Task: estimate the HSE06 result for Sr2Si5N8 in Cc.
Answer: calculated minimum direct energy gap 4.85 eV
Measurements on Sr2Si5N8 (Pmn21) find an optical gap of 4.4 eV (approximate, reflection spectrum).

Q: What does HSE06 give for Ga2SiS2 in P-3m1?
A: The calculated minimum direct energy gap is 1.52 eV and the calculated E_gap with SO coupling is 1.40 eV.

Task: estimate the HSE06 result for NaBiF6 in R-3.
Answer: calculated minimum direct energy gap 5.59 eV, calculated E_gap with SO coupling 5.62 eV, ρ_calc 3.85 g/cm³ and ΔE vs. competing phases -107 meV per atom

Task: estimate the HSE06 result for Rb2MgO2 in I-42d.
Answer: calculated minimum direct energy gap 3.57 eV, calculated E_gap with SO coupling 3.19 eV, ρ_calc 4.11 g/cm³ and ΔE vs. competing phases 139 meV per atom

Task: estimate the HSE06 result for PrPaO4 in R-3m (remark: 4f levels left out).
Answer: calculated minimum direct energy gap 5.14 eV

Q: What does HSE06 give for ZnTiMoO6 in Pbcn?
A: The calculated minimum direct energy gap is 3.94 eV, the calculated E_gap with SO coupling is 3.94 eV and the ΔE vs. competing phases is 41 meV per atom.

Q: What does PBEsol give for SnGe2Si in I-42d?
A: The calculated minimum direct energy gap is 0.40 eV and the calculated E_gap with SO coupling is 0.26 eV.

Q: What does HSE06 give for Cs8(NO2)(N3)7 in Pc?
A: The calculated minimum direct energy gap is 4.27 eV and the calculated E_gap with SO coupling is 4.27 eV.

Task: estimate the HSE06+D3 result for Cs2Li3CuTe3 in C2/m.
Answer: calculated minimum direct energy gap 2.04 eV, calculated E_gap with SO coupling 1.82 eV, ρ_calc 5.01 g/cm³ and ΔE vs. competing phases 51 meV per atom

Q: What does HSE06 give for Mg2CdTeSe2 in Pmn21?
A: The calculated minimum direct energy gap is 1.94 eV and the calculated E_gap with SO coupling is 1.85 eV.

Task: estimate the HSE06 result for Li17Al17As4Se8S20 in P-42m.
Answer: calculated minimum direct energy gap 3.56 eV and calculated E_gap with SO coupling 3.51 eV

Task: estimate the HSE06 result for CuAl3O6 in R-3.
Answer: calculated minimum direct energy gap 2.78 eV

Task: estimate the HSE06 result for Cd4Te2SeS in Pc.
Answer: calculated minimum direct energy gap 1.70 eV and calculated E_gap with SO coupling 1.49 eV

Q: What does HSE06 give for CdB4O7 in Pmn21?
A: The calculated minimum direct energy gap is 5.40 eV.

Q: What does HSE06 give for Ca3La2Te2O12 in P21/c?
A: The calculated minimum direct energy gap is 5.47 eV.

Task: estimate the HSE06 result for MgSeO3 in C2/c.
Answer: calculated minimum direct energy gap 5.60 eV

Task: estimate the HSE06+D3 result for Cu2HgSiTe3S in Cm.
Answer: calculated minimum direct energy gap 1.04 eV, calculated E_gap with SO coupling 0.79 eV, ρ_calc 6.53 g/cm³ and ΔE vs. competing phases 37 meV per atom

Task: estimate the HSE06+D3 result for HfSnS3 in R-3.
Answer: calculated minimum direct energy gap 1.68 eV, calculated E_gap with SO coupling 0.94 eV, ρ_calc 5.58 g/cm³ and ΔE vs. competing phases 106 meV per atom
As measured, HfSnS3 (orthorhombic, Pnma) has a density of 5.578 g/cm³ (calculated from X-ray cell).

Q: What does HSE06 give for Ca2Ag2InV3O12 in Cc?
A: The calculated minimum direct energy gap is 3.76 eV.

Task: estimate the HSE06 result for NaB5C in P4mm.
Answer: calculated minimum direct energy gap 2.11 eV

Task: estimate the HSE06 result for Ba4CuNiTi2O12 in Cm.
Answer: calculated minimum direct energy gap 1.95 eV

Q: What does HSE06 give for Sr4GeP4 in P-43n?
A: The calculated minimum direct energy gap is 1.76 eV and the calculated E_gap with SO coupling is 1.73 eV.

Q: What does HSE06 give for SrMoS4 in C2/m?
A: The calculated minimum direct energy gap is 1.84 eV.

Q: What does HSE06 give for Cs2PdSb2 in Cmcm?
A: The calculated minimum direct energy gap is 1.47 eV and the calculated E_gap with SO coupling is 1.25 eV.

Task: estimate the r2SCAN result for HgIn2SnS6 in I41/amd.
Answer: calculated minimum direct energy gap 1.33 eV

Task: estimate the r2SCAN+U result for zeta-V2O5.
Answer: calculated minimum direct energy gap 2.20 eV
When V2O5 (Pmmn) is measured, the smallest direct gap is 2.3 eV (powder, diffuse reflectance).

Task: estimate the HSE06 result for fluorite-type MgF2.
Answer: calculated minimum direct energy gap 9.58 eV
As measured, MgF2 (P42/mnm) has a band gap of 12.2 eV.

Q: What does HSE06 give for Na2NbI6 in R-3?
A: The calculated minimum direct energy gap is 1.14 eV and the calculated E_gap with SO coupling is 1.09 eV.

Q: What does HSE06 give for Bi6SeO12 in R-3?
A: The calculated minimum direct energy gap is 3.25 eV.

Task: estimate the r2SCAN result for HgZrO3 in Pnma.
Answer: calculated minimum direct energy gap 1.57 eV

Q: What does HSE06+D3 give for BSBr in Pca21?
A: The calculated minimum direct energy gap is 4.14 eV, the calculated E_gap with SO coupling is 3.95 eV, the ρ_calc is 3.59 g/cm³ and the ΔE vs. competing phases is -31 meV per atom.

Q: What does HSE06 give for RuSbS in P21/c?
A: The calculated minimum direct energy gap is 1.72 eV and the calculated E_gap with SO coupling is 1.49 eV.